DFT results

Formula  Symmetry  Functional  Volume [A^3/atom]  measured
Rb4SrAs2  Pnma  r²SCAN+rVV10  40.4  -
cesium silver bromide (CsAgBr3)  I4/mmm, #139  HSEsol  32.1  -
tantalum tungsten boride (TaWB6)  P63/mmc, #194  r2SCAN  9.5  -
BeCu2SiTe4  I-42m, #121  r2SCAN  25.1  -
calcium manganese phosphide (CaMn2P2)  P-3m1, #164  r2SCAN  19.5  -
magnesium hafnium iron germanide (MgHfFe3Ge)  P-3m1, #164  r2SCAN  14.7  -
Mo2OHCl5  Pm, #6  r²SCAN+rVV10  20.7  -
mercury iron niobium oxide (HgFe2NbO6)  Immm, #71  r²SCAN+U  19.0  -
Ca-Al compound Ca3Al  Cmcm, #63  PBE  34.7  -
strontium gallium osmium oxide (Sr2GaOsO6)  P4/mmm, #123  r2SCAN  12.1  -
CsCo2O4B  P-62c, #190  r2SCAN  14.7  -
MnBe2C2  P-3m1  r2SCAN  7.6  -
K2PtF6 (potassium hexafluoroplatinate(IV))  P-3m1, #164  r²SCAN+rVV10  14.2  volume = 14.81 Å³/atom (diffraction)
Li2Fe3O5  P1  PBE+U  9.7  -
natisite-type lithium vanadyl silicate  -  PBE  10.6  volume = 9.98 Å³/atom (293 K, diffraction)
TlPb2Br5  I4/mcm  PBE  33.6  -
Ho-Tl compound Ho5Tl3  I4/mcm, #140  r2SCAN  28.2  -
V-W-Re compound V5W2Re  P4/mmm, #123  r2SCAN  13.9  -
Li2MgTiO4  I-4m2  r2SCAN  8.9  -
CrVW2O8  Cmmm  r²SCAN+U  10.8  -
titanium platinum antimonide (Ti3Pt4Sb4)  Amm2, #38  r2SCAN  21.3  -
magnesium tungsten molybdenum oxide (Mg6WMoO12)  R-3, #148  r2SCAN  10.9  -
Ta-Nb-Bi compound TaNbBi2  P4mm, #99  PBE  25.6  -
calcium manganese chromium oxide (CaMnCr2O6)  Amm2, #38  r²SCAN+U  12.1  -